First-principles data

## AlTi7N8 (Fm-3m)
r2SCAN+rVV10 results
V/N: 9.3 Å3/atom

## Na2Y2B2TeO10 (P21/c, No. 14)
r²SCAN results
V/N: 12.1 Å3/atom
experimental value: volume 12.00 Å³/atom (293 K, diffraction)

## AgBiOS (P4/nmm, No. 129)
r2SCAN+rVV10 results
V/N: 17.6 Å3/atom

## Ag2CdSn3Se8 (R-3m, No. 166)
r2SCAN+rVV10 results
V/N: 25.8 Å3/atom

## Sr3Ga2 (C2/m)
r2SCAN+rVV10 results
V/N: 34.7 Å3/atom

## BiSbSe3 (R3m, No. 160)
HSE06+D3 results
V/N: 26.3 Å3/atom

## Cu2ZnSiTeS3 (Cm, No. 8)
r2SCAN+rVV10 results
V/N: 19.6 Å3/atom

## mackinawite (FeS) (P4/nmm)
r2SCAN+rVV10 results
V/N: 18.4 Å3/atom
experimental value: volume 17.03 Å³/atom (298 K, diffraction)